Simulation summary

| Formula | Space group | System | Method | Remark | Result | experiment |
|---|---|---|---|---|---|---|
| ZrCoGe | Pnma, orthorhombic | - | r²SCAN | - | magnetization M 0.00 μB/atom | - |
| IrSb₆O₁₂ | R-3, rhombohedral | - | r²SCAN | - | largest atomic magnetic moment 1.02 Bohr magnetons; Js 0.00 T; min(E_non-FM) − EFM -61 meV per magnetic atom | - |
| V₃O₅ | P2/c, monoclinic | - | r2SCANh | - | V/N 10.2 Å³/atom | volume = 10.24 Å³/atom (diffraction) |
| AgIrTe4 | P2/m | (100) surface | r2SCAN+rVV10 | - | γ_surf 0.46 J/m² | - |
| wolframite InTaO4 | P2/c | - | r²SCAN | - | crystal density 8.23 g/cm3; energy relative to competing phases -58 meV atom⁻¹; cohesive energy (E_coh) 6.25 eV/atom | - |
| Cr5Si3 | I4/mcm | - | PBEsol | - | V/N 11.4 Å³/atom | volume = 12.18 Å³/atom (diffraction) |
| NaBi5Ta4O18 | Cm | - | HSE06 | - | V/N 13.7 Å³/atom | - |
| ErFe5Al7 | Imm2 | (101) surface | r²SCAN | - | γ_surf 1.89 J/m² | - |
| orthorhombic LaVO₃ | - | element: V | PBEsol+U+V | - | average linear-response Hubbard U 6.02 eV; average metal–ligand intersite Hubbard V from linear response 0.96 eV; fraction of d character at the top of the valence band in PBEsol+U+V 49 % | - |
| Ca3Cu8Sn4 | P63mc | (11-21) surface | r²SCAN | - | γ_surf 1.08 J/m² | - |
| antiperovskite Y₃InC | - | - | r²SCAN | - | G 70 GPa; Young's modulus 164 GPa | - |
| (101)-oriented TcSb₂ surface | Pnnm, orthorhombic | - | r²SCAN | - | work function 4.69 eV | - |
| (130)-oriented Zr₃InS surface | Cmcm, orthorhombic | - | r2SCAN+rVV10 | - | γ_surf 1.40 J/m² | - |
| CsCa(CO3)F | P-62m | - | HSE06 | - | calculated Eg (direct) 6.38 eV; calculated band gap in the presence of spin-orbit coupling 6.38 eV | - |
| FeTe2 | Pa-3 | - | r²SCAN | - | magnetization M 0.00 μB/atom | - |
| Y15Ag16BiSe32 | P1 | (-111) surface | r²SCAN | - | γ_surf 0.54 J/m² | - |
| CuGa2AsSe2 | I-4m2 | - | r²SCAN | - | G 36 GPa; Young's modulus 92 GPa | - |
| Ca₂₃Hf₄SnO₃₂ | Amm2, orthorhombic | - | r2SCAN0 | - | magnetization M 0.00 μB/atom | - |
| Sc6As2S | P-62m | - | r²SCAN | - | E_form -1.12 eV/atom | - |
| FeSi₁₇N₂₄ | Pm, monoclinic | - | PBE0 | the magnetic order is undecided | largest atomic magnetic moment 3.12 Bohr magnetons; Js 0.11 T | - |
| TlI-type SnS | - | F interstitial (Fᵢ) | r2SCAN+rVV10, against HSE06's band edges | - | depth of the donor charge transition level from the CBM 0.34 eV; acceptor CTL w.r.t. VBM 0.23 eV; deepest defect level measured from the nearest band edge 0.23 eV | - |
| (01-12)-oriented Hf₆Al₇ surface | R-3m, rhombohedral | - | r²SCAN | - | γ_surf 2.02 J/m² | - |
| Cu16Cd7CrSn8Te16S16 | Fmm2 | - | r2SCAN+rVV10 | - | K0 61 GPa | - |
| Ta₄FeCu | P4/mcc, tetragonal | - | r²SCAN | - | magnetization M 0.00 μB/atom | - |